{"compound": "NaCl-type HgTe", "method": "PET-MAD-S 1.6 (machine-learned potential)", "average volume per atom [Å3/atom]": 28.4, "experimental value": "HgTe (F-43m): volume 34.01 Å³/atom (diffraction)"}
{"compound": "cubic ordered SrTe₀.₂₅S₀.₇₅", "space_group": "Pm-3m, No. 221", "method": "HSE06@PBE", "calculated band gap [eV]": 3.05}
{"compound": "trigonal CdZn₂Se₂Te", "space_group": "P3m1, No. 156", "method": "PET-OMAD-S+D3(BJ) (machine-learned potential)", "ΔHf [eV/atom]": -0.45}
{"compound": "(010) orthorhombic MgHg₂SSe₂ surface", "space_group": "Cmc2₁, No. 36", "system": "10.9 Å thick film", "method": "HLE16", "ionization potential (IP) [eV]": 7.24}
{"compound": "VMo2", "space_group": "Cmcm", "system": "neutral V vacancy, 36-atom cell, Mo-rich", "method": "BEEF-vdW", "remark": "doubtful: it includes the strain energy of another functional's geometry", "E_f [eV]": 3.28}
{"compound": "TlCuS", "space_group": "P4/nmm", "method": "rVV10", "lowest ω_opt(Γ) (< 0 if imaginary) [cm⁻¹]": 30.97}
{"compound": "Heusler MnCo₂Ge", "system": "As dopant on a Mn site, with 25% arsenic", "method": "HSE06", "electronic density of states near the Fermi level (within about 0.4 eV) [states/eV per atom]": 0.319, "spin polarization near EF [%]": -6.91, "total spin moment ms of the cell [μB]": 19.56, "maximum site-projected spin moment [μB]": 3.821}
{"compound": "(001) cubic WPt₁₂ surface", "space_group": "Im-3, No. 204", "system": "11.1 Å thick film", "method": "GAM", "remark": "doubtful: it includes the strain energy of another functional's geometry", "surface energy γ [J/m²]": 1.60}
{"compound": "Ni12P5", "space_group": "P-1", "system": "neutral Ni-on-P antisite (10-fold site), 34-atom cell", "method": "mBEEF", "electronic density of states near the Fermi level (within about 0.4 eV) [states/eV per atom]": 0.618}
{"compound": "(11-20) hexagonal SrPdP surface", "space_group": "P-6m2, No. 187", "system": "8.2 Å thick film", "method": "BLYP", "remark": "doubtful: it includes the strain energy of another functional's geometry", "surface energy γ [J/m²]": 0.81}
{"compound": "ScURe4", "space_group": "P63mc", "method": "MACE-MPA-0 (machine-learned potential)", "Debye temperature from elastic constants [K]": 171.4}
{"compound": "triclinic MoV₃S₈", "space_group": "P1, No. 1", "system": "As dopant on a S site (site 5 of 8), on 1 of 16 sublattice sites", "method": "PBEsol+DMFT", "largest screened d-shell local moment in the paramagnetic phase [μB]": 0.584, "largest instantaneous d-electron local moment [μB]": 1.861}
{"compound": "(110) tetragonal ordered Sn₀.₅Ge₀.₂₅Si₀.₂₅ surface", "space_group": "I-42d, No. 122", "system": "hydrogen-terminated film, 8.6 Å thick", "method": "HSE06", "electron affinity (EA) [eV]": 3.28}
{"compound": "rhombohedral VMnCo₄Ga₂", "space_group": "R-3m, No. 166", "system": "neutral Co-on-vanadium antisite, 32 atoms per supercell", "method": "r2SCAN", "remark": "doubtful", "average displacement of first-nearest-neighbor atoms away from the defect site [Å]": -0.009, "maximum atomic displacement in the host lattice [Å]": 0.011}
{"compound": "orthorhombic Au₃CuIn", "space_group": "Pmmn, No. 59", "method": "HSE06", "electronic density of states near the Fermi level (within about 0.2 eV) [states/eV per atom]": 0.282}
{"compound": "orthorhombic Ga₂AlP₂As", "space_group": "Pmm2, No. 25", "method": "HSE06", "calculated maximum gap around the Fermi energy [eV]": 1.982, "calculated E_LUMO − E_HOMO [eV]": 1.982}
{"compound": "(11-20) rhombohedral PtPdSi₄ surface", "space_group": "R-3m, No. 166", "system": "6.1 Å thick film", "method": "r2SCAN", "WF [eV]": 5.06}
{"compound": "Hf3Te2", "space_group": "I4/mmm", "system": "Sc substituting for Hf (10-fold site), 1 in 15", "method": "HSE06+D3(BJ)", "electronic density of states near the Fermi level (within about 0.4 eV) [states/eV per atom]": 0.384}
{"compound": "(101) tetragonal La₃Ag₂Zn surface", "space_group": "P4/mmm, No. 123", "system": "10.6 Å thick film", "method": "LDA", "remark": "doubtful: it includes the strain energy of another functional's geometry", "surface energy γ [J/m²]": 1.13}
{"compound": "Pd9NiSn2", "space_group": "P4/mmm", "method": "PBEsol+DMFT", "remark": "not the ground state", "largest screened d-shell local moment in the paramagnetic phase [μB]": 0.631, "largest instantaneous d-electron local moment [μB]": 1.049}
{"compound": "rhombohedral Pt₃NiO₈", "space_group": "R-3m, No. 166", "system": "free-standing 2D crystal, N = 2 layers", "method": "HISS", "effective mass of electrons [m_0]": 2.55}
{"compound": "monoclinic ordered Ba₀.₅Sr₁.₅SH₂", "space_group": "Cm, No. 8", "method": "SOGGA11-X", "calculated band gap [eV]": 4.57}
{"compound": "(11-20) rhombohedral Ti₂GaC surface", "space_group": "R-3m, No. 166", "system": "6.1 Å thick film", "method": "PBEsol", "WF [eV]": 3.40}
{"compound": "tetragonal Nb₅Se₂", "space_group": "I4/mmm, No. 139", "system": "free-standing 2D crystal, layer number N = 1", "method": "rVV10", "ΔHf [eV/atom]": -0.35}
{"compound": "rhombohedral Ga₇P₆As", "space_group": "R3, No. 146", "system": "neutral P vacancy (site 2 of 2), 28 atoms per supercell", "method": "HSE06", "calculated maximum gap around the Fermi energy [eV]": 1.322}
{"compound": "rock salt YTe", "method": "PBEsol", "bulk modulus [GPa]": 69, "experimental value": "bulk modulus 67 GPa (powder, high-pressure energy-dispersive XRD)"}
{"compound": "TiAl3-type Pd3In", "space_group": "I4/mmm", "system": "Pt substituting for Pd (site 1 of 2), 1 in 24", "method": "r2SCAN", "electronic density of states near the Fermi level (within about 0.4 eV) [states/eV per atom]": 0.493}
{"compound": "rock salt InAs", "system": "Re dopant on an In site, on 1 of 16 sublattice sites", "method": "HSE06", "remark": "doubtful: it includes the strain energy of another functional's geometry", "substitution energy E_sub [eV]": 1.00}
{"compound": "orthorhombic BaLaNSe", "space_group": "Pca2₁, No. 29", "method": "sX-LDA", "calculated band gap [eV]": 1.69}
{"compound": "cubic NbFe", "space_group": "Pm-3m, No. 221", "method": "LDA", "calculated band gap [eV]": 0.00}
{"compound": "Sr3Pd2As3", "space_group": "Cmcm", "system": "(010) surface, 11.2 Å film", "method": "HSE06", "WF [eV]": 3.43}
{"compound": "Ag2CdGeS4", "space_group": "I-42m", "system": "(100) surface, 13.9 Å film", "method": "N12", "calculated minimum direct band gap [eV]": 0.966, "experimental value": "bulk Ag2CdGeS4 (Pna21): band gap 2.32 eV (UV/vis/NIR diffuse reflectance)"}